First-principles data

V₃Al (space group Cmmm), (0 1 0) slab, 8.5 Å thick film | rMS-RPBEl (remark: doubtful: it includes the strain energy of another functional's geometry) | surface energy σ: 2.02 J/m^2
ordered LiSi₁.₅Ge₀.₅As₃ (space group P1) | DFT-r2SCAN | bulk modulus K: 55 GPa
CdAt2 (space group R-3m), sheet, 2 layers | DFT (LDA) | cleavage energy Ecl: 0.13 J/m^2
MoN (molybdenum mononitride) (space group P3m1), H dopant on a N site (H_N), 1 out of 18 | DFT-HSE06 | DOS within ~0.4 eV of EF: 0.398 states/eV per atom
ordered LiInS₀.₅Te₁.₅ (space group C2), I dopant on a Te site (I_Te) (site 1 of 2), 1 out of 12 | PET-OMat-S (machine-learned potential) | substitutional energy: -0.08 eV
MgYPd₅AsP (space group P4mm) | DFT (LDA) (remark: doubtful: it includes the strain energy of another functional's geometry) | energy relative to the composition-weighted average of MgYPd₅P₂ and MgYPd₅As₂ in their P4/mmm forms: 2.688 meV/atom
ScNb₂B₆ (space group P6/mmm), (101̄0) slab, 13.9 Å thick film | DFT-HSE06 | DOS within ~0.2 eV of EF: 0.152 states/eV per atom
BeZn₇Te₈ (space group Amm2), Cd dopant on a Zn site (Cd_Zn) (site 2 of 4), 1 out of 14 | r2SCAN+SOC (remark: doubtful: it includes the strain energy of another functional's geometry) | substitutional energy: 0.04 eV
ordered Sr₀.₅Ca₀.₅AgAs (space group P3̄m1), (112̄0) slab, 4.5 Å thick film | DFT-HSE06 | calculated smallest valence-to-conduction band gap at the same k-point: 0.824 eV
Pd₂Cu₇ (space group P3̄1m), (112̄0) slab, 9.0 Å thick film | HISS | DOS within ~0.2 eV of EF: 0.213 states/eV per atom
Zr₂₀AlSn₁₁ (space group Amm2) | HSEsol | DOS within ~0.4 eV of EF: 0.442 states/eV per atom
Ba₂MgBi₂ (space group C2/c), In dopant on a Mg site (In_Mg), 1 out of 6 | DFT-r2SCAN | a: 10.44 Å | length of lattice vector b: 14.64 Å | cell parameter along the c axis: 7.241 Å | average bond length at the dopant site (4 nearest neighbors): 3.043 Å | change in average atomic volume: 0.594 %
Ca₂Nb₂O₇ (calcium pyroniobate) (space group C2/m) | DFT-HSE06 | E_form: -3.03 eV atom⁻¹ [experiment: Ca2Nb2O7 (P21): formation enthalpy -3346 kJ/mol (298.15 K)]
Zr₂WVC₄ (space group R3m), (112̄0) slab, 6.3 Å thick film | DFT-r2SCAN | average nearest-neighbor distance ⟨dNN⟩: 2.063 Å | separation of the film's two opposite outermost atomic planes: 4.884 Å | shortest interatomic distance: 1.905 Å
BaPtBiO₆ (space group P312), neutral Bi self-interstitial (Biᵢ), cell size N_atoms = 27 | r2SCAN+D3(BJ)-ATM | DOS within ~0.4 eV of EF: 0.002 states/eV per atom
Ta₈VMo (space group Cm) | MACE-MPA-0 (machine-learned potential) | E_form: -0.02 eV atom⁻¹
Pt₂PdSi₄ (space group R3̄m), (101̄1) slab, 9.9 Å thick film | GAM | work function Φ: 4.79 eV
In2GaP2As (space group Cm), (010) surface, 6.1 Å film | HSE03 | calculated bandgap: 0.97 eV
TiBi₂ (space group Fddd), (1 0 0) slab, 7.2 Å thick film | DFT-r2SCAN | DOS within ~0.2 eV of EF: 0.702 states/eV per atom
SnGeS₃ (space group P2₁/c), 2D slab, 1L nanosheet | optB86b-vdW | calculated bandgap: 1.98 eV [experiment: bulk SnGeS3 (P21/c): band gap 2.23 eV]
Sc₂In₁₀CN₁₁ (space group P1) | PBEsol0 | calculated widest band gap in the vicinity of the Fermi level: 1.996 eV | calculated E_LUMO − E_HOMO: 1.996 eV | maximum local spin moment: 0.603 μ_B
Cr₆AlP (space group Pm3̄), Bi dopant on a P site (Bi_P), 1 out of 4 | DFT-PBEsol | DOS within ~0.4 eV of EF: 0.733 states/eV per atom
Au₈Al (space group I4/mmm) | DFT-r2SCAN | crystallographic density Dx: 17.19 g/cm³ | average nearest-neighbor distance ⟨dNN⟩: 2.832 Å | a: 8.682 Å | cell parameter along the c axis: 4.107 Å | Au–neighbour distance averaged over the 12 closest atoms: 2.903 Å
HfZr₆In (space group P6̄m2) | DFT-r2SCAN | E_form: -0.12 eV atom⁻¹
LuPb2 (space group I4/mmm), (100) surface, 7.7 Å film | DFT-HSE06 | work function Φ: 3.65 eV
Co₂Ni₃Cu₂ (space group I4mm) | PET-OMat-S (machine-learned potential) | Hill shear modulus: 80.57 GPa | Young's modulus (Voigt–Reuss–Hill average): 210.1 GPa | single-crystal elastic constant C11: 321.6 GPa | single-crystal elastic constant C12: 73.52 GPa | single-crystal elastic constant C13: 143.4 GPa | single-crystal elastic constant C33: 240.4 GPa
La₄HF₃Cl₈ (space group Imm2) | PBEsol+D3(BJ) (remark: doubtful: it includes the strain energy of another functional's geometry) | energy relative to the composition-weighted average of LaHCl₂ and LaFCl₂ in their P63/mmc forms: 2.996 meV/atom
L21 ZrCo₂Al, (1 1 0) slab, 6.4 Å thick film | HSE12s | magnetic moment per atom: 0.63 μB/atom
Cd₄Zn₂SeS₃Te₂ (space group Cm) | DFT-PBEsol | S–neighbour distance averaged over the 4 closest atoms: 2.505 Å | Se–neighbour distance averaged over the 4 closest atoms: 2.614 Å
Zr4GaSnC2 (space group P-6m2) | PET-OMAD-S (machine-learned potential) (remark: without LO-TO splitting) | top zone-centre optical mode: 576 cm-1
Al₈Si (space group I4/mmm), (1 0 1) slab, 14.4 Å thick film | DFT (LDA) (remark: doubtful: it includes the strain energy of another functional's geometry) | surface energy σ: 1.13 J/m^2
Fe5Co3B8 (space group Pm), neutral B vacancy (site 6 of 8), 32-atom cell | DFT-r2SCAN | maximum host-atom displacement: 0.069 Å